Computed values

* ZrAgKSeS2 (P2_1/m): DFT-r2SCAN heat of formation -1.4 eV/atom
* Zn5B12N2 (R-3m): DFT-r2SCAN heat of formation 0.0 eV/atom
* Ni2LiH3 (I4/mmm): DFT-r2SCAN heat of formation -0.1 eV/atom
* Na3BaMo4O12 (Im-3): DFT-r2SCAN heat of formation -2.3 eV/atom
* AuCa3I5 (P-3m1): r2SCAN+rVV10 heat of formation -1.6 eV/atom
* rock-salt ScS (Fm-3m): r2SCAN+rVV10 heat of formation -2.1 eV/atom [experiment: formation enthalpy = -413 kJ/mol (powder, 298 K, mass-loss Knudsen effusion)]
* AuLuS2 (R-3m): DFT-HSE06 heat of formation -1.4 eV/atom
* Ba6PbCo2W3O18 (P-3m1): DFT-r2SCAN heat of formation -2.6 eV/atom
* AlLaSr2O5 (Fmmm): DFT-HSE06 heat of formation -3.1 eV/atom
* GdAs23Te12Se24 (Cm): r2SCAN+D3 heat of formation -0.2 eV/atom
* InHg3Na2 (P-6m2): r2SCAN+rVV10 heat of formation -0.3 eV/atom
* LuZrN2 (Pmma): DFT-r2SCAN heat of formation -2.0 eV/atom